Calculated properties

Formula  Symmetry  System  Theory  Remark  Result  experiment
bcc Sc  -  -  RPBE  -  DOS near EF (about ±0.2 eV) 2.600 states/eV per atom; mean Fermi speed 2.194 10⁵ m/s; Hill shear modulus 13.59 GPa; Young's modulus (Voigt–Reuss–Hill average) 37.44 GPa; elastic stiffness constant C11 54.84 GPa; elastic stiffness constant C12 48.84 GPa  Sc (α, P63/mmc): Young's modulus = 74.4 GPa (300 K); Sc (α, hcp, P63/mmc): shear modulus = 29.4 GPa (300 K)
La2CuAl  P4/mmm, No. 123  uniaxial strain ∥ [001]: -1.5%, transverse dimensions constant  vdW-DF-cx  -  DOS near EF (about ±0.2 eV) 0.873 states/eV per atom; mean Fermi speed 3.251 10⁵ m/s; elastic strain energy 1.455 meV/atom; uniaxial normal stress (compression negative) -1.320 GPa  -
Au6InSn  P4/mmm, No. 123  -  rSCAN  -  DOS near EF (about ±0.2 eV) 0.312 states/eV per atom  -
Cu2SSe  P3m1, No. 156  (0001) biaxial strain, ε = -1%  PBEsol  -  lattice constant a 3.796 angstrom; cell parameter along the c axis 16.92 angstrom; D_calc 5.619 g cm⁻³; mean nearest-neighbour distance 2.263 angstrom; smallest first-neighbour distance of selenium 2.259 angstrom; longest Se–neighbour distance in the first coordination sphere 2.390 angstrom  -
chalcopyrite CuInSe2  I-42d  +0.75% uniaxial strain along [110]  PBEsol+D3(BJ)  -  V/N 23.4 Å^3/atom  unstrained CuInSe2 (I-42d): volume = 24.24 Å³/atom (diffraction)
CuGaSSe  P3m1, No. 156  uniaxial [0001] strain of +1.5%  PBEsol  -  DOS near EF (about ±0.2 eV) 0.249 states/eV per atom; mean Fermi speed 2.369 10⁵ m/s; elastic strain energy 1.572 meV/atom; uniaxial normal stress (compression negative) 1.716 GPa  -
Ga4TeSeS2  -  atomically thin sheet  PBEsol  -  calculated Eg (direct) 1.469 eV  -
W2SeO9  Cmmm, No. 65  same cell size and shape as W2MoO9  PBE  -  mean nearest-neighbour distance 1.912 angstrom; Se-site bond length averaged over the 6 nearest neighbours 1.908 angstrom  -
TaNbCN  Cm, No. 8  uniaxial [010] strain of -2.4%  PBEsol  -  V/N 10.6 Å^3/atom  -
Ga2CuIn  P4/mmm, No. 123  -  vdW-DF-C09  -  heat of formation 0.14 eV/atom  -
SnReSe2Te2  Pm, No. 6  -  AM05  doubtful: it includes the strain energy of another functional's geometry  heat of formation -0.04 eV/atom  -
CaCdSn  P-62m, No. 189  +3.38% [11-20]/[1-100] shear strain  LDA  doubtful  DOS near EF (about ±0.2 eV) 0.129 states/eV per atom  -
NiAuSn8  C222, No. 21  -  PBEsol  -  heat of formation -0.15 eV/atom  -
W2S3Se  P-3m1, No. 164  (0001) biaxial strain, ε = +1.2%  PBE+D3(BJ)  -  lattice constant a 3.222 angstrom; cell parameter along the c axis 24.52 angstrom; D_calc 8.176 g cm⁻³; mean nearest-neighbour distance 2.438 angstrom; smallest first-neighbour distance of selenium 2.531 angstrom; longest Se–neighbour distance in the first coordination sphere 2.531 angstrom  -
CoNi2Pd  I-4m2, No. 119  -  PBEsol  -  V/N 11.5 Å^3/atom  -
Bi2SSeTe  R3m, No. 160  (0001) biaxial strain, ε = +1%  r²SCAN+D3(BJ)  -  calculated band gap 0.31 eV  -
W2MoReSe8  Pm, No. 6  -  LDA  -  heat of formation -0.44 eV/atom  -
HfZrSe4  -  atomically thin sheet  r2SCAN  -  electron affinity (EA) 5.10 eV  -
ZrTiSn2S8  C2/m  -  r2SCAN  -  lattice constant a 12.50 angstrom; b-axis length 7.334 angstrom; cell parameter along the c axis 7.185 angstrom; D_calc 3.820 g cm⁻³; mean nearest-neighbour distance 2.500 angstrom; interaxial angle β in the conventional cell 123.3 degrees  -
CsTiSSe  Pmm2, No. 25  -  LDA  -  V/N 31.1 Å^3/atom  -
SrCo2P2  I4/mmm, No. 139  uniaxial strain ∥ [001]: +1.6%, transverse dimensions constant  PBEsol  -  mean nearest-neighbour distance 2.384 angstrom; smallest first-neighbour distance of cobalt 2.191 angstrom; longest Co–neighbour distance in the first coordination sphere 2.191 angstrom  -
Cd3Hg3S5Se  P3m1  -1% biaxial strain in the (0001) plane  PET-OMAD-S (machine-learned potential)  -  V/N 25.3 Å^3/atom  -
Zr2WHfSe8  -  sheet  LDA  -  work function 5.33 eV  -
Co2CuAl  P4/mmm, No. 123  -  PET-OMat-S (machine-learned potential)  without LO-TO splitting  maximum zone-center phonon frequency (no LO-TO splitting) 318 cm-1  -
SnGe3O8  Pmmm, No. 47  -  PBE  -  V/N 10.5 Å^3/atom  -
Al2PAs  P-4m2, No. 115  +3% [001]/[110] shear strain  PBE  -  elastic strain energy 3.460 meV/atom; shear stress τ 1.668 GPa  -
RbCrGeO4  P63  -  r2SCAN  -  magnetization M 0.00 μB/atom  -
LaYO3  P3m1, No. 156  uniaxial strain ∥ [0001]: +1.5%, transverse dimensions constant  PBEsol  -  calculated band gap 4.00 eV  -
bcc Bi  -  -  r²SCAN+D3(BJ)  -  DOS near EF (about ±0.2 eV) 0.612 states/eV per atom; mean Fermi speed 14.29 10⁵ m/s  -
Rb2AuCuO4  Amm2, No. 38  -  SevenNet-0 (machine-learned potential)  without LO-TO splitting  maximum zone-center phonon frequency (no LO-TO splitting) 587 cm-1  -
cubic SrZrO3  Pm-3m  -  r2SCAN  -  calculated band gap 3.90 eV  -
Ti2Sn2S7Se  -  sheet, +1.6% uniaxial strain along a shortest lattice vector  PBEsol  -  work function 6.10 eV  -